Simulation summary

According to DFT-PBEsol, B20 RhGe (space group P2$_1$3) has a unit-cell edge length a of 4.844 Å, a density of 10.26 g/cc, a ⟨d$_{NN}$⟩ of 2.458 Å and a shortest interatomic distance of 2.458 Å. Experiment gives it a = 4.862 Å. Experiment gives RhGe (orthorhombic, Pnma) a density of 9.7 g/cm³.
According to DFT-PBE, In substituting for Si (site 3 of 3) in Ge3Si (space group P3m1) (1 in 9) has a unit-cell edge length a of 4.020 Å, a c-axis lattice parameter of 19.98 Å, a ⟨d⟩ from the doped site to its 4 NNs of 2.610 Å and a ΔV/V (per-atom volumes) of 1.482 %.
According to DFT (r2SCAN), IrCo$_3$Si$_4$ (space group R3) has a unit-cell edge length a of 6.339 Å and a c-axis lattice parameter of 7.795 Å.
At the DFT-PBEsol level, selenium substituting for tellurium (SeTe) in Cd$_3$HgTe$_4$ (space group P$\bar{4}$3m) (1 in every 16 substituted) shows a unit-cell edge length a of 6.474 Å, a ⟨d⟩ from the doped site to its 4 NNs of 2.675 Å and a ΔV/V (per-atom volumes) of -1.086 %.
According to DFT-PBEsol, MgY2 (space group R32) has a unit-cell edge length a of 5.916 Å, a c-axis lattice parameter of 16.75 Å, a density of 3.966 g/cc, a ⟨d$_{NN}$⟩ of 3.370 Å and an average bond length from Y to its 12 closest atoms of 3.419 Å.
According to DFT-PBE, W$_2$IrPt (space group Pmm2) has a unit-cell edge length a of 2.779 Å, a lattice parameter b of 4.491 Å and a c-axis lattice parameter of 4.914 Å.
At the DFT-PBE level, cubic BaTiO$_3$ (space group Pm$\bar{3}$m) shows a unit-cell edge length a of 4.033 Å, a density of 5.902 g/cc, a ⟨d$_{NN}$⟩ of 2.184 Å and an average bond length from Ti to its 6 closest atoms of 2.017 Å. When BaTiO3 (Pm-3m) is measured, a = 3.98 Å (E2_1 (perovskite type), listed as cubic, diffraction) and the density is 6.02 g/cm³ (cubic).
According to DFT-PBEsol, WTiO4 (space group P-421m) has a unit-cell edge length a of 4.763 Å and a c-axis lattice parameter of 5.726 Å.
At the DFT (r2SCAN) level, B2 CoAl shows a unit-cell edge length a of 2.821 Å. In the lab, CoAl (Pm-3m) shows a = 2.862 Å (CsCl type).
According to PBE+D3(BJ), bromine substituting for sulfur (BrS) (next to 3 Nb) in NbWS$_4$ (space group P$\bar{6}$m2) (1 in every 16 substituted) has a unit-cell edge length a of 3.229 Å, a c-axis lattice parameter of 12.13 Å, a ⟨d⟩ from the doped site to its 3 NNs of 2.646 Å and a ΔV/V (per-atom volumes) of 1.493 %.
According to DFT-PBE, MgZnSn$_4$O$_{10}$ (space group Amm2) has a unit-cell edge length a of 10.37 Å, a lattice parameter b of 3.991 Å and a c-axis lattice parameter of 10.48 Å.
At the DFT-PBE level, tetragonal PbTiO$_3$ (space group P4mm) shows a unit-cell edge length a of 3.840 Å and a c-axis lattice parameter of 4.774 Å. In the lab, PbTiO3 (P4mm) shows a = 3.899, c = 4.153 Å (tetragonal perovskite).
At the DFT-PBE level, cadmium substituting for gallium (CdGa) (site 3 of 3) in InGaP$_2$ (space group P3m1) (Cd doping level: 16.7%) shows a unit-cell edge length a of 4.058 Å, a c-axis lattice parameter of 20.21 Å, a ⟨d⟩ from the doped site to its 4 NNs of 2.579 Å and a ΔV/V (per-atom volumes) of 1.668 %.
At the DFT-PBE level, boron substituting for carbon (BC) in Nb$_2$C (space group P$\bar{3}$m1) (1 in every 9 substituted) shows a unit-cell edge length a of 3.139 Å, a c-axis lattice parameter of 4.995 Å, a ⟨d⟩ from the doped site to its 6 NNs of 2.235 Å and a ΔV/V (per-atom volumes) of 0.493 %.
According to DFT (r2SCAN), cadmium substituting for indium (CdIn) in InGaScSb$_3$ (space group I4mm) (1 in every 5 substituted) has a unit-cell edge length a of 4.024 Å, a c-axis lattice parameter of 19.99 Å, a ⟨d⟩ from the doped site to its 5 NNs of 3.010 Å and a ΔV/V (per-atom volumes) of -0.473 %.
According to DFT (r2SCAN), BaHg (space group Pm$\bar{3}$m) has a unit-cell edge length a of 4.157 Å. Measurements on BaHg (Pm-3m) find a = 4.125 Å (CsCl type).
At the DFT (r2SCAN) level, Ge2SiN4 (space group I-42d) shows a unit-cell edge length a of 6.726 Å and a c-axis lattice parameter of 6.613 Å.
According to DFT-PBEsol, K2SnO3 (space group Pnma) has a unit-cell edge length a of 5.768 Å, a lattice parameter b of 10.36 Å and a c-axis lattice parameter of 6.989 Å. When it is measured, a = 5.74, b = 10.34, c = 7.14 Å (diffraction, on the paper's own axes).
At the DFT-PBE level, Au substituting for Pd (site 1 of 4) in BaPd2SbBi (space group Pmm2) (12.5% Au) shows a unit-cell edge length a of 4.882 Å, a lattice parameter b of 4.896 Å, a c-axis lattice parameter of 11.00 Å, a ⟨d⟩ from the doped site to its 4 NNs of 2.870 Å and a ΔV/V (per-atom volumes) of 0.981 %.
At the r2SCAN+D3(BJ) level, Cl substituting for Se (site 2 of 5) in Hf2Sn2S3Se5 (space group Pm) (1 in 10) shows a unit-cell edge length a of 6.550 Å, a lattice parameter b of 3.733 Å, a c-axis lattice parameter of 12.20 Å, a ⟨d⟩ from the doped site to its 3 NNs of 2.742 Å and a ΔV/V (per-atom volumes) of 0.098 %.
At the DFT-PBE level, sulfur substituting for nitrogen (SN) (site 1 of 2) in Li$_{16}$Nb$_2$N$_8$O (space group R$\bar{3}$) (1 in every 8 substituted) shows a unit-cell edge length a of 6.066 Å, a c-axis lattice parameter of 26.63 Å, a ⟨d⟩ from the doped site to its 8 NNs of 2.367 Å and a ΔV/V (per-atom volumes) of 7.939 %.
According to DFT-PBEsol, ordered Cs0.5Rb0.5SbO3 (space group Fm-3m) has a unit-cell edge length a of 8.177 Å.
According to DFT (r2SCAN), Cu$_2$InGaO$_4$ (space group Pmma) has a unit-cell edge length a of 11.49 Å, a lattice parameter b of 3.127 Å and a c-axis lattice parameter of 5.468 Å.
According to DFT-PBEsol, GaAlSb$_2$ (space group R3m) has a unit-cell edge length a of 4.344 Å and a c-axis lattice parameter of 21.27 Å.